Simulation summary

With MACE-MPA-0 (machine-learned potential), we obtain for rhombohedral Ca1 La1 (space group R-3m, no. 166) a cell volume per atom of 38.6 Å^3/atom.
Calculations on rhombohedral Se (space group R-3) (at 6 GPa) with PET-MAD-S 1.6+D3(BJ) (machine-learned potential) yield a cell volume per atom of 22.1 Å^3/atom. Experiment gives Se (R-3) at ambient pressure a volume of 27.51 Å³/atom (diffraction).
Calculations on 2H-CuAlO2 (+1% biaxial strain in the (11-20) plane) with rigid-ion Morse (force field) yield a cell volume per atom of 10.0 Å^3/atom. Experimentally, unstrained CuAlO2 (P63/mmc) has a volume of 9.99 Å³/atom (diffraction).
Calculations on MgYNi2P2 (space group P-3m1) with SevenNet-l3i5 (machine-learned potential) yield a cell volume per atom of 15.9 Å^3/atom.